DFT results

When Na2ScSbTe4 [P2/m, No. 10] is calculated with HSE06 with spin-orbit coupling, the calculated band gap is 1.34 eV.
When CsHf2Rh8Sb2 [P4/mmm, No. 123] is calculated with r2SCAN, the formation energy is -0.67 eV per atom.
We ran r2SCAN on ordered Hf0.5Zr0.5I4 [P2/c, No. 13] and found that its formation energy is -1.07 eV per atom.
We ran the study of a defect (r²SCAN+rVV10, against HSE06's band edges) on Te on I's site in ZnI2 [P-3m1] and found that its defect's formation energy in mid-gap, under the growth that favours it is 1.23 eV.
When Co8Al [I4/mmm] is calculated with r2SCAN, the volume is 11.1 Å³ per atom.
We ran r²SCAN, against HSE06's band edges on interstitial H in ZnS2 [Pnnm] and found that its defect's donor level, below the conduction-band bottom is 1.39 eV, its defect's acceptor level, above the valence-band top is 0.67 eV, its defect's deepest level, from the nearer band edge is 0.67 eV and its formation energy of interstitial H⁺ at the valence-band top is 0.94 eV.
When Mg3W4(OH)S8Cl5 [P3, No. 143] is calculated with r2SCAN, the calculated least direct gap is 2.02 eV.
When Mg16O15 [Pmmm, No. 47] is calculated with r2SCAN, the formation energy is -2.75 eV per atom.
When CaLaN3 [Cm, No. 8] is calculated with r2SCAN, the density is 4.78 g/cm³, the energy above competing phases is -12 meV/atom and the cohesive energy is 5.09 eV/atom.
We ran r2SCAN on Ni3Rh3O8 [P4_332, No. 212] and found that its formation energy is -0.99 eV per atom.
We ran r²SCAN+rVV10 on Li9MgIrPd7In6 [P2, No. 3] and found that its bulk modulus is 88 GPa.
When YOsIr [Amm2, No. 38] is calculated with r2SCAN, the shear modulus is 74 GPa and the Young's modulus is 200 GPa.
We ran r2SCAN on Lu5Ir4Ge10 [P4/mbm] and found that its density is 11.20 g/cm³, its energy above competing phases is -5 meV/atom, its cohesive energy is 5.45 eV/atom and its states at Fermi level is 0.33 per eV per atom.
We ran r²SCAN+rVV10 on AlSF7 [P-1] and found that its formation energy is -2.70 eV per atom.
When Mg4HfO6 [C2] is calculated with r2SCAN, the density is 5.28 g/cm³, the energy above competing phases is 74 meV/atom and the cohesive energy is 5.87 eV/atom.
When Zn0.8Mg0.2O (alloy, Fm-3m) is measured, the smallest direct gap is 4.73 eV (film, abstract says band gap). We ran HSE06 on MgZn4O5 [P21] and found that its calculated least direct gap is 3.09 eV.
When In7Te8Cl5 [P1, No. 1] is calculated with r²SCAN+rVV10, the formation energy is -0.68 eV per atom.
When Zr3NiSb7 [Pnma] is calculated with r2SCAN, the formation energy is -0.56 eV per atom.
We ran r2SCAN on interstitial H in Pt4Ga3Ge5 [P-43m] (remark: sensitive to the k-mesh) and found that its binding energy of one added H atom is -1.00 eV.
We ran r²SCAN+rVV10 on B7O2N5F2 [P2_1, No. 4] and found that its shear modulus is 29 GPa and its Young's modulus is 74 GPa.
We ran an optimally tuned hybrid with spin-orbit coupling on pucherite (bismuth vanadium tetraoxide) and found that its calculated band gap is 3.68 eV.
We ran r²SCAN+rVV10 on the (013) surface of Cs2MgCl4 [Pnma] and found that its surface energy is 0.22 J/m².
We ran r2SCAN on Ta2GaAl [P4mm] and found that its density is 11.36 g/cm³, its energy above competing phases is 322 meV/atom, its cohesive energy is 5.62 eV/atom and its states at Fermi level is 0.33 per eV per atom.
We ran r2SCAN on Li3TaTe4 [I-43m] and found that its formation energy is -0.77 eV per atom.
When RhCuAs [P4/nmm, No. 129] is calculated with r2SCAN, the density is 9.57 g/cm³, the cohesive energy is 4.24 eV/atom and the states at Fermi level is 0.476 per eV per atom.
When Ca3Sc4O9 [C2/m, No. 12] is calculated with HSE06, the calculated least direct gap is 4.77 eV, the density is 3.80 g/cm³ and the energy above competing phases is 30 meV/atom.
We ran r²SCAN+U on Pb2ThO4 [P4/nmm, No. 129] and found that its net magnetic moment is 0.00 μB per atom.
We ran r2SCAN on YRu2Si2 [I4/mmm, No. 139] and found that its shear modulus is 88 GPa and its Young's modulus is 223 GPa.
We ran r²SCAN+rVV10 on a (101) slab of Pb2AcBr2F5 [P4/nmm, No. 129] and found that its surface energy is 0.55 J/m².
When Cu15In8GaAl8S32 [P-4, No. 81] is calculated with r²SCANh, the formation energy is -0.82 eV per atom.
We ran r2SCAN on a (112) slab of ordered Sn0.25Ge0.5Si0.25 [I-42d, No. 122] (remark: may be polar) and found that its surface energy is 1.07 J/m².
When WSi2O7 [P4_22_12, No. 94] is calculated with r2SCAN, the volume is 14.9 Å³ per atom.